Computed values

When BaAuSn (space group P6<sub>3</sub>/mmc, no. 194) ((11-20) biaxial strain, ε = +1.5%) is calculated with r²SCAN, the unit-cell parameter a is 4.749 angstrom, the unit-cell parameter c is 10.15 angstrom, the density is 7.713 g/cm³, the average nearest-neighbor distance is 3.039 angstrom, the min. Ba–1NN distance is 3.688 angstrom and the d<sub>max</sub> from Ba to its first coordination shell is 3.784 angstrom.
When Au (space group Fm-3m, no. 225) is calculated with LDA, the electronic density of states near the Fermi level (within about 0.2 eV) is 0.280 states/eV per atom, the Fermi velocity averaged over the Fermi surface is 13.46 10⁵ m/s, the Voigt–Reuss–Hill shear modulus is 25.10 GPa, the E<sub>Hill</sub> is 72.21 GPa, the C<sub>11</sub> is 214.2 GPa and the C<sub>12</sub> is 186.9 GPa. Experimentally, it has a shear modulus of 27 GPa, a Young's modulus of 77 GPa (298 K, commercially pure), a C11 of 186 GPa (fcc, single crystal, 298 K) and a C12 of 166 GPa (single crystal).
When HfPdAgAl (space group F-43m) is calculated with HSE, the compression modulus is 145 GPa.
When zinc blende CdSe ([110] axis strained uniaxially by +1%) is calculated with PBEsol on HSE06 bands with spin–orbit coupling, the spherically averaged electron mobility μ<sub>n</sub> (300 K) is 765.6 cm² V⁻¹ s⁻¹, the electron mobility μ<sub>e</sub> in the loading direction at T = 300 K is 767.9 cm² V⁻¹ s⁻¹, the electron mobility μ<sub>e</sub> at 300 K averaged over directions normal to the stress axis is 764.5 cm² V⁻¹ s⁻¹, the isotropically averaged hole mobility (T = 300 K) is 48.52 cm² V⁻¹ s⁻¹, the hole mobility along the stress direction at 300 K is 39.17 cm² V⁻¹ s⁻¹ and the average hole mobility perpendicular to the stress at 300 K is 53.20 cm² V⁻¹ s⁻¹. Measurements on unstrained CdSe (zincblende, F-43m) find a hole mobility of 10 cm²/(V s) (intrinsic). Measurements on unstrained CdSe (β, F-43m) find an electron mobility of 500 cm²/(V s) (single crystal, 300 K, largest measured, nearly pure).
When Cs<sub>2</sub>Ge<sub>2</sub>BrCl<sub>5</sub> (space group Cm, no. 8) is calculated with GGA-PBEsol, the mean atomic volume is 30.2 Å³ per atom.
We ran HSE on K<sub>2</sub>FeGeTe<sub>4</sub> (space group I-42m, no. 121) ([001] axis strained uniaxially by -1%) (remark: doubtful: the cell isn't fully relaxed) and found that its highest spin magnetic moment among all atomic sites is 3.578 Bohr magnetons, its energy relative to the unstrained structure is 0.051 meV per atom and its axial stress under uniaxial loading (tensile positive) is -0.461 GPa.
When Ra<sub>3</sub>Sr<sub>2</sub>CaSe<sub>3</sub>Te<sub>3</sub> (space group Cm, no. 8) is calculated with PET-MAD-S 1.6 (machine-learned potential), the Voigt–Reuss–Hill shear modulus is 17.88 GPa, the E<sub>Hill</sub> is 45.74 GPa, the frequency of the highest optical mode at Γ in the computed cell is 158.8 cm⁻¹, the energy relative to the composition-weighted average of RaSrSeTe and RaCaSeTe in their R3m forms is 1.805 meV per atom, the polycrystalline Poisson's ratio ν (Hill average) is 0.279 and the isotropic aggregate V<sub>P</sub> is 3.246 km/s.
When GaAl<sub>3</sub>N<sub>3</sub>Sb (space group Amm2, no. 38) is calculated with OFR2, the electronic density of states near the Fermi level (within about 0.2 eV) is 0.144 states/eV per atom.
When GaAl2As2Sb (space group I-4m2) (at 3 GPa) is calculated with RS-DDH, the calculated lowest direct band-gap energy E<sub>dir</sub> is 1.728 eV.
We ran r2SCAN+D3(BJ) on 1T-TaS<sub>2</sub> (space group P-3m1, no. 164) (remark: without LO-TO splitting) and found that its highest-frequency Γ mode without LO–TO splitting is 382 cm⁻¹. When TaS2 (2H, P63/mmc) is measured, the highest zone-centre phonon is 404 cm⁻¹ (single crystal, 300 K, Raman spectroscopy).
We ran SevenNet-0 (machine-learned potential) on Ag<sub>3</sub>AlIn<sub>2</sub>Te<sub>6</sub> (space group C2, no. 5) and found that its formation energy per atom is -0.34 eV/atom.
When InAl<sub>5</sub>P<sub>6</sub> (space group C222, no. 21) is calculated with GGA-PBEsol (remark: doubtful), the m<sub>e</sub>* is 0.33 m_0.
When Au2AgCd (space group P4/mmm) is calculated with HSE, the electronic density of states near the Fermi level (within about 0.4 eV) is 0.230 states/eV per atom and the frequency of the highest optical mode at Γ in the computed cell is 143.3 cm⁻¹.
When Hf<sub>3</sub>S<sub>4</sub>Se<sub>2</sub> (space group Cm, no. 8) is calculated with LDA, the hole conductivity effective mass (directional harmonic mean) is 0.487 m_0.
We ran HLE16 on Al<sub>4</sub>P<sub>3</sub>As (space group I-42m, no. 121) and found that its m<sub>e</sub>* is 0.39 m_0.
When cubic perovskite SrFeO<sub>3</sub> ([001] axis strained uniaxially by +4.5%) is calculated with r²SCAN, the density is 5.555 g/cm³, the average nearest-neighbor distance is 2.070 angstrom, the min. Fe–1NN distance is 1.891 angstrom, the d<sub>max</sub> from Fe to its first coordination shell is 2.000 angstrom and the average transverse strain is -1.169 %. Experimentally, unstrained SrFeO3 (perovskite, Pm-3m) has a density of 5.488 g/cm³ (from unit-cell volume).